Calculated properties

PET-OMat-S (machine-learned potential) predicts that FeCoNi in Imm2 has a volume of 10.5 Å³ per atom. MACE-MPA-0 (machine-learned potential) predicts that ordered Zr0.5Ti0.5Si2 in F222 has a volume of 15.3 Å³ per atom. PBEsol predicts that NiAg3Cu4 in Cm has a volume of 13.4 Å³ per atom. PBE gives Si5C3 in P-43m a volume of 12.7 Å³ per atom. PET-OMAD-S (machine-learned potential) predicts that L12 AuTi3 has a volume of 16.2 Å³ per atom. Experimentally, AuTi3 (Pm-3m) has a volume of 17.83 Å³/atom (diffraction). PBEsol gives ZrOSe in P213 a volume of 16.2 Å³ per atom. MACE-MPA-0 (machine-learned potential) gives HfSnO4 in I41/amd a volume of 13.4 Å³ per atom. PBEsol predicts that β-tridymite SiO2 in P63/mmc has a volume of 17.1 Å³ per atom. Experiment gives it a volume of 15.23 Å³/atom (diffraction).